crystal, space group, case, method, remark, result, observed
tetragonal MnMg3O4, I4/mmm, -, r2SCAN+U, -, ρ_calc 4.06 g/cm³; ΔE vs. competing phases 24 meV atom⁻¹, -
ZnTiNb2O8, C2/c, -, r2SCAN meta-GGA, -, net spin moment 0.00 μ_B/atom, -
MnFe3Ga2, C2/c, -, "r2SCAN+DMFT at 600 K with a fixed double counting, paramagnetic, with an assumed rate for phonons", -, electrical resistivity at 600 K from dynamical mean-field theory 141 μΩ-cm; DFT+DMFT thermopower S(600 K) -2.4 μV K⁻¹, -
alpha-MnO2, -, -, Boltzmann equation in the hybrid HSE06, without scattering by spins, "highest-to-lowest directional ratio of lattice thermal conductivity κl at room temperature obtained by solving the BTE with HSE06 2.90; LTC in the most thermally resistive direction at room temperature from the phonon Boltzmann equation at the HSE06 level 37.36 W/(m·K); average κL at room temperature (HSE06, BTE) 61.01 W/(m·K); isotropically averaged κph for 50 nm grains at room temperature at the HSE06 level 19.1 W/(m·K)", "thermal conductivity 0.65 W/(m K) (α, 300 K, n-type, hydrothermally synthesized sample)"
orthorhombic TiSc2O5, Cmc21, -, HSE06 hybrid DFT, -, calculated Eg (direct) 5.02 eV, -
olivine MgLiAsO4, -, -, r2SCAN+U, -, "4-phonon to total scattering rate ratio τ_4ph⁻¹/τ_tot⁻¹ for heat-carrying modes (phonon BTE, r2SCAN+U, 300 K) 15.3 %", -
orthorhombic AgPd3, Cmmm, -, r2SCAN meta-GGA, -, ρ_calc 11.48 g/cm³; ΔE vs. competing phases 5 meV atom⁻¹; cohesive energy per atom 3.83 eV per atom; DOS(EF) 0.98 per eV per atom, -
tetragonal Sn2Cu2Y, P4/nmm, -, "Meep, on r2SCAN", -, WGP extinction ratio at 193 nm 13.9 dB; pass-axis transmittance of the wire grid at 193 nm 29 %, -
ilmenite-type ZnGeO3, R-3, -, r2SCAN with independent particles and HSE06's gap, -, Abbe number Vd 48.4; spread of the absorption onset energy E_onset between polarisations 0.02 eV; high-frequency dielectric constant ε∞ in the independent-particle approximation 3.66; photovoltaic efficiency limit for an absorber thickness of 500 nm 0.0 %; optical absorption coefficient α at 589 nm 0.00 per μm, -
monoclinic BiBO3, P21/c, -, "r2SCAN with the gap of HSE06, with independent particles", -, largest principal refractive index at 532 nm 2.13, -
cubic InGd3O6, Ia-3, -, HSE06 hybrid DFT, -, calculated Eg (direct) 3.71 eV, -
orthorhombic Y2SrO4, Cmcm, -, r2SCAN meta-GGA, -, heat of formation -3.59 eV per atom, -
hexagonal TlMgEr(11-20) slab, P-62m, -, r2SCAN meta-GGA, -, surface energy σ 1.12 J/m2, -
cubic VBaO3, Pm-3m, -, r2SCAN meta-GGA, -, bulk modulus B 187 GPa, -
monoclinic TaTe2, C2/m, -, G₀W₀@r2SCAN, -, band narrowing at EF from r2SCAN to G0W0 -1 %; occupied quasiparticle bandwidth from one-shot GW on r2SCAN 6.47 eV; quasiparticle renormalization factor Z at EF from G₀W₀ on top of r²SCAN 0.685, -
trigonal LaGeBO5(11-20) slab, P31, -, r2SCAN meta-GGA, -, surface energy σ 0.82 J/m2, -
orthorhombic SnZnN2, Pna21, -, HSE06 hybrid DFT, -, calculated Eg (direct) 1.41 eV; ρ_calc 6.55 g/cm³; ΔE vs. competing phases 26 meV atom⁻¹, -
Mg2GaAsN4, Pmn21, (010) surface, r2SCAN meta-GGA, -, surface energy σ 1.45 J/m2, -
tetragonal SnGa2MgN4, I-42m, -, DD-RSH-CAM with spin-orbit coupling, -, calculated band gap 2.74 eV, -
hexagonal GaZr5Sb3, P63/mcm, -, "the bands' velocities (r2SCAN, with PBEsol's spin-orbit correction)", -, r2SCAN plasma frequency 2.03 eV, -
tetragonal Ga3Co, P42/mnm, -, revTPSS, -, V/N 15.0 Å³ per atom, volume 15.64 Å³/atom (diffraction)
cubic PbNi6Y12, Im-3, -, r2SCAN meta-GGA, -, shear modulus 29 GPa; elastic modulus 76 GPa, -
cubic CaRbF3, Pm-3m, -, HSE06 hybrid DFT, -, calculated Eg (direct) 8.82 eV, "band gap 10.8 eV (perovskite, impurity luminescence excitation spectrum)"
h-InMnO3, P63cm, -, "r2SCAN+U, at 300 K with vibrations", -, vibrationally corrected r²SCAN+U equilibrium volume at room temperature 11.71 Å³ per atom, -
tetragonal In3CuSb2Te2(114) slab, P-4m2, -, r2SCAN meta-GGA, -, surface energy σ 0.38 J/m2, -
orthorhombic Ba2SiO4, -, -, r2SCAN meta-GGA, -, "κ_lat along the a axis at room temperature from the phonon Boltzmann equation in r2SCAN 1.33 W/(m·K); lattice thermal cond. κ_latt ∥ b (T = 300 K, r2SCAN, Boltzmann eq.) 1.19 W/(m·K); c-axis lattice thermal conductivity at room temperature from the Boltzmann transport equation with r2SCAN 1.02 W/(m·K); phonon MFP at 50% of cumulative κL at room temperature from the Boltzmann transport equation with r2SCAN 8.6 nm; average lattice thermal conductivity κL at room temperature without isotope scattering (Boltzmann transport equation, r2SCAN) 1.18 W/(m·K); proportion of heat-carrying phonon scattering due to four-phonon interactions in an r2SCAN BTE calculation at room temperature 19.9 %", -
C15 Ni2La, -, -, r2SCAN meta-GGA, -, resistivity ρ at 300 K 33.0 μΩ-cm, -
orthorhombic WBi2O6, Aea2, -, G₀W₀@r2SCAN, -, G₀W₀ valence-band complexity factor 1.0; G₀W₀ quasiparticle hole mass in the direction of smallest mass 1.90 mₑ; hole mass mh at the G_0W_0 level (max. over directions) 6.98 mₑ; assured Nv*K* for holes from single-shot GW 1.0; assured G0W0 hole DOS effective mass 3.52 mₑ, -
monoclinic MnMgBi2O6, C2/c, -, "HSE06, on the structure from r2SCAN+U", -, electronic part of the relative permittivity (εel) 6.14, -
monoclinic InSc3S6, C2/c, "temperature: 600, bands: hse06, carriers: holes, doping: 19", "strained cells' levels (r2SCAN, without spin-orbit coupling)", -, valence-band deformation potential 1.2 eV, -
YCu4Si3, P4/mmm, (103) surface, r2SCAN meta-GGA, -, surface energy σ 1.46 J/m2, -
corundum-type In2O3, -, -, PBE0, -, heat of formation -1.63 eV per atom, "formation enthalpy -925.92 kJ/mol (α, 298 K)"